{"formula": "cubic K2CrF6", "sg": "Fm-3m", "xc": "PBE+U", "computed band gap E_g [eV]": 0.00}
{"formula": "ordered InTe0.25Se0.25S0.5", "case": "sheet", "xc": "PBE+D3(BJ)", "remark": "doubtful", "CBM depth below vacuum [eV]": 4.46}
{"formula": "orthorhombic SnSe", "sg": "Pnma", "case": "sheet, 2 layers", "xc": "optB88-vdW", "computed band gap E_g [eV]": 0.85, "experiment": "SnSe (alpha phase, Pnma): band gap = 1.4 eV (few layers, film, 6 layers, 4.2 K, scanning tunneling spectroscopy)"}
{"formula": "ordered Mg0.5Cd0.5S0.5Se0.5", "sg": "P3m1", "xc": "HSE06@PBE", "computed band gap E_g [eV]": 2.65}
{"formula": "FeSi-type OsSi", "case": "(001) face, 4.8 Å film", "xc": "PBEsol", "remark": "doubtful: it includes the strain energy of another functional's geometry", "surface energy γ [J/m2]": 2.75}
{"formula": "O5 Ta2", "sg": "Cmmm", "case": "Ta-site W, 25% W", "xc": "PBE", "remark": "doubtful", "total spin moment m_s of the cell [μ_B]": 0.305, "maximum spin magnetic moment on a single atom [μ_B]": 0.208}
{"formula": "orthorhombic perovskite NaSbO3", "case": "(100) face, 5.5 Å film", "xc": "HSE06@PBE", "computed lowest direct band-gap energy E_dir [eV]": 2.973, "experiment": "bulk NaSbO3 (ilmenite, R-3): band gap = 3.6 eV"}
{"formula": "ordered Ge0.25Si0.75", "sg": "Pmn21", "case": "(100) face, 7.8 Å film, hydrogen-capped", "xc": "LDA", "VBM depth below vacuum [eV]": 4.55}
{"formula": "Co1 Ni1 Pt1", "sg": "P3m1", "case": "neutral Co-on-Pt antisite, 27-atom cell, from the pure elements", "xc": "r2SCAN", "remark": "doubtful: it includes the strain energy of another functional's geometry", "E_form [eV]": -0.21}
{"formula": "CuAu-ordered Ga2AsP", "sg": "P-4m2", "xc": "LDA", "G_Hill [GPa]": 50.94, "Young's modulus (Voigt–Reuss–Hill average) [GPa]": 126.5, "excess enthalpy over a mechanical mixture of F-43m GaP and F-43m GaAs [meV per atom]": 8.667, "ν (Hill average)": 0.241, "speed of sound (longitudinal, polycrystalline) [km/s]": 5.539, "polycrystalline shear wave velocity [km/s]": 3.234}
{"formula": "Co3 Ir1", "sg": "P-6m2", "xc": "PBEsol", "computed band gap E_g [eV]": 0.00}
{"formula": "ordered LiTa0.5Nb0.5O3", "sg": "Amm2", "case": "(010) face, 6.6 Å film", "xc": "PBE", "computed band gap E_g [eV]": 3.93}